Simulation summary

Calculations on manganese orthoborate [Pnnm] with r²SCAN+U (remark: the magnetic order is undecided) yield a largest atomic moment of 4.25 μB, a magnetisation of 0.00 T and a lead of parallel spins over the best other order of -20 meV per magnetic atom. Calculations on ZrVO3(PO4) [P213] with r2SCAN yield a net moment of 0.00 μB/atom. With r²SCAN+rVV10, we obtain for the platinum telluride Pt₂Te₃ [R3̄m] a highest plasma frequency of any direction of 4.08 eV and a mean plasma frequency within the layers of 4.08 eV. Experimentally, AgAsSe2 (phase not stated) has a formation enthalpy of -54.4 kJ/mol (298 K, EMF). Calculations on AgAsSe₂ [R3̄m] with HSE06 yield an energy of formation of -0.07 eV/atom. Calculations on the lanthanum aluminum silicide La₃Al₂Si₂ [Immm] with PBEsol (remark: the magnetic order is undecided) yield a largest atomic moment of 0.07 μB, a magnetisation of 0.03 T, a size of the spin polarisation at Fermi level of 19 % and a lead of parallel spins over the best other order of 1 meV per magnetic atom. With PBEsol, we obtain for the yttrium titanium germanide YTiGe [P4/nmm] a density of 5.70 g/cm³ and a states at Fermi level of 0.99 per eV per atom. Calculations on Sm₃Er₃Tl₂ intermetallic [Im3̄m] with a learned potential, Reuss's bound at 300 K, on a structure that the potential relaxed and DFT didn't yield a Reuss bulk modulus at 300 K by a learned potential of 49.1 GPa. Experimentally, LuPO4 (I41/amd) has a linear thermal expansion coefficient of 6.44 10⁻⁶/K (zircon, 298 to 1273 K, average over axes, high-temperature XRD). Calculations on zircon-type lutetium orthophosphate with PBEsol, quasi-harmonic to first order yield a mean linear thermal expansion at 300 K by PBEsol of 4.3 10⁻⁶/K, a mean linear thermal expansion from 300 to 1000 K by PBEsol of 5.4 10⁻⁶/K and a mean Grüneisen parameter at 300 K by PBEsol of 0.79. Calculations on Zn₅Mg₁₃Te₆O₃₆ [P1] with r2SCAN yield a mean electron mass of 0.40 m_e. Calculations on CsH₃P₂O₆ [P1̄] with HSE06 yield a calculated least direct gap of 7.35 eV. Calculations on Al₂GeC₂ [P3̄m1] with r2SCAN yield a calculated band gap of 0.00 eV. With PBEsol, we obtain for Pt4SiH2 [P4/mmm] a volume of 13.4 Å³/atom. With r2SCAN, we obtain for rubidium tetrafluorobromate(III) [I4/mcm] a volume of 19.6 Å³/atom. Calculations on the calcium lead titanium oxide CaPbTi₂O₆ [Cmc2₁] with r2SCAN yield an energy of formation of -2.96 eV/atom. Calculations on MgPdAg [P4mm] with r2SCAN yield a phonon-limited resistivity at 300 K along the best direction in r2SCAN of 3.43 μΩ cm, a ratio of the highest to the lowest resistivity by direction in r2SCAN of 1.34, a phonon-limited resistivity at 77 K by Ziman's formula in r2SCAN of 0.76 μΩ cm, a rise of the phonon-limited resistivity with temperature at 300 K in r2SCAN of 0.36 % per K, a Drude lifetime of the electrons at 300 K of 26.3 fs and a plasma energy in r2SCAN of 6.72 eV. With HSE06, we obtain for YBrF₂ [R3̄m] a calculated least direct gap of 6.19 eV. In the lab, Tl2C2O4 (P21/c) shows a volume of 15.88 Å³/atom (296 K, diffraction). Calculations on Tl2C2O4 [P21/c] with r²SCAN+rVV10 yield a volume of 15.2 Å³/atom. With G0W0@r²SCAN (with r²SCAN's spin-orbit coupling added), we obtain for NaAsTe2 [Cc] a calculated least direct gap by G0W0 with spin-orbit coupling of 1.42 eV and a calculated excess of the least direct gap over the band gap by G0W0 with spin-orbit coupling of 0.36 eV. Calculations on NaRaF3 [P4/mbm] with r²SCAN+rVV10 yield a net moment of 0.00 μB/atom. Calculations on In₂Ni₃Se₂ shandite (compare: mixture) with LDA yield a volume in LDA of 16.04 Å³ per atom and a formation energy in LDA of -0.365 eV per atom. Calculations on rhodium ditelluride [Pa3̄] with r2SCAN yield a share of sunlight that a flat surface absorbs of 51 %, a plasmonic quality −ε1/ε2 at 250 nm of 1.00, a reflectance at 250 nm of 60 %, a transmittance of daylight through a film 10 nm thick of 22 % and a contrast of the reflectance between polarisations at 250 nm of 0 points. Experimentally, PbCO3 (cerussite, Pnma) has a refractive index of 2.08 (at 589 nm) and a size of the birefringence of 0.274 (single crystal, natural gem mineral). Calculations on lead carbonate [R3̄c] with r²SCAN, on the structure from HSE06, of the electrons alone, at long wavelengths yield a refractive index in r2SCAN of 1.907 and a birefringence in r2SCAN of 0.213. Calculations on SrHg₃ intermetallic [P6₃/mmc] with isotropic Eliashberg theory in PBEsol yield a superconducting temperature by isotropic Eliashberg theory of 2.3 K. With PBEsol, we obtain for Ba₅Nb₂Pd₄ intermetallic [P4/mmm] a density of 5.93 g/cm³ and a states at Fermi level of 1.22 per eV per atom.